First-principles data

We ran r2SCAN+rVV10 on Tl2O (space group P-3m1) and found that its G is 13 GPa and its Young modulus is 33 GPa.
We ran r2SCAN+rVV10 on Fe2S3 (space group Cmc21) and found that its bulk elastic modulus is 29 GPa.
We ran DFT (r2SCAN) on Bi2CoO4 (space group Fddd) and found that its magnetic moment per atom is 0.00 μB/atom.
We ran DFT (r2SCAN) on NaMgSiF7 (space group Imma) and found that its magnetic moment per atom is 0.00 μB/atom.
When Nb4Mn6BeZn (space group P-3m1) is calculated with DFT (r2SCAN), the calculated band gap is 0.00 eV.
When BaSnNbN3 (space group P4/nmm) is calculated with DFT (r2SCAN), the formation energy per atom is -0.83 eV/atom.
When Li2AgSiO4 (space group I-42m) is calculated with DFT (r2SCAN), the formation energy per atom is -2.02 eV/atom.
We ran DFT (r2SCAN) on Fe2CuBe2Al (space group P4/mmm) (non-spin-polarized) and found that its formation energy per atom is 0.03 eV/atom.
When Mg4NiO5 (space group I4/m) is calculated with r2SCAN+U, the largest atom-resolved magnetic moment is 1.68 Bohr magnetons, the μ_0M_s is 0.00 T and the min(E_non-FM) − E_FM is -47 meV per magnetic atom.
When Sr4ScO5 (space group I4/m) is calculated with DFT (r2SCAN), the density is 4.32 g/cc, the ΔE vs. competing phases is 52 meV atom⁻¹, the cohesive energy is 5.55 eV/atom and the N(E_F) is 0.08 per eV per atom.
We ran r2SCAN+rVV10 on NbO(SeO3)F (space group C2/c) and found that its magnetic moment per atom is 0.00 μB/atom.
When zincblende GeC (space group F-43m) is calculated with r2SCAN+rVV10, the volume is 11.8 Å³/atom.
We ran DFT (r2SCAN) on the (11-21) surface of Y2BeSi3 (space group P6/mmm) and found that its surface formation energy is 1.24 J m⁻².
We ran DFT (r2SCAN) on a (10-1)-oriented surface of BeInAl2SiN5 (space group P21) and found that its ionization potential (IP) is 5.29 eV.
When AgSn2Bi3 (space group P3m1) is calculated with r2SCAN+rVV10, the density is 8.51 g/cc, the ΔE vs. competing phases is 62 meV atom⁻¹, the cohesive energy is 2.90 eV/atom and the N(E_F) is 0.24 per eV per atom.
When Nb2CoPd5 (space group P-4m2) is calculated with DFT (r2SCAN), the volume is 14.9 Å³/atom.
When AgCo(SeO3)2 (space group P21/c) is calculated with hybrid DFT (HSE06), the volume is 13.5 Å³/atom.
When MgZn3S4 (space group R3c) is calculated with DFT (r2SCAN), the volume is 17.5 Å³/atom.
When GdNbSiN4 (space group Pna21) is calculated with r2SCAN+rVV10 (remark: the magnetic order is undecided), the largest atom-resolved magnetic moment is 6.86 Bohr magnetons, the μ_0M_s is 0.00 T and the min(E_non-FM) − E_FM is -1 meV per magnetic atom.
We ran r2SCAN+U on Li6MnV2O6 (space group P-3m1) and found that its largest atom-resolved magnetic moment is 4.26 Bohr magnetons, its μ_0M_s is 0.00 T and its min(E_non-FM) − E_FM is -107 meV per magnetic atom.
When Y2CoSnO6 (space group Ibca) is calculated with r2SCAN+U+rVV10, the largest atom-resolved magnetic moment is 2.62 Bohr magnetons, the μ_0M_s is 0.00 T and the min(E_non-FM) − E_FM is -2 meV per magnetic atom.
We ran DFT (r2SCAN) on Mn5GaN2 (space group Cmcm) and found that its density is 6.53 g/cc, its ΔE vs. competing phases is 18 meV atom⁻¹, its cohesive energy is 4.00 eV/atom and its N(E_F) is 0.32 per eV per atom.
We ran r2SCAN+U on FeScTaO5 (space group P4/nmm) and found that its volume is 16.0 Å³/atom.
We ran DFT (r2SCAN) on WFe3 (space group Cmcm) and found that its volume is 12.5 Å³/atom.
When Sc3InSe4 (space group P2/m) is calculated with r2SCAN+rVV10, the density is 5.11 g/cc, the ΔE vs. competing phases is 31 meV atom⁻¹, the cohesive energy is 4.96 eV/atom and the N(E_F) is 0.32 per eV per atom.
When CoTcO3 (space group R-3) is calculated with r2SCAN+U, the calculated band gap is 1.80 eV.
When CuFeO2 (space group I41/amd) is calculated with r2SCAN+U, the density is 6.16 g/cc and the ΔE vs. competing phases is 172 meV atom⁻¹. In the lab, CuFeO2 (delafossite, R-3m) shows a density of 5.41 g/cm³.
We ran r2SCAN+rVV10 on Ge3Se4 (space group Fd-3m) and found that its density is 5.19 g/cc.
We ran hybrid DFT (HSE06) on monoclinic BiMnO3 (space group C2/c) and found that its magnetic moment per atom is 0.80 μB/atom. In the lab, BiMnO3 (C2/c) shows a saturation moment per atom of 0.72 μB (monoclinic distorted perovskite, ceramic, 5 K, magnetometry).
We ran DFT (r2SCAN) on BaNi2Al (space group P2/m) and found that its density is 5.07 g/cc, its ΔE vs. competing phases is 52 meV atom⁻¹, its cohesive energy is 4.07 eV/atom and its N(E_F) is 0.60 per eV per atom.
We ran DFT (r2SCAN) on Fe4GaS8 (space group F-43m) and found that its magnetic moment per atom is 0.54 μB/atom.
When In2AlN2 (space group I-4m2) is calculated with DFT (r2SCAN), the calculated band gap is 0.00 eV.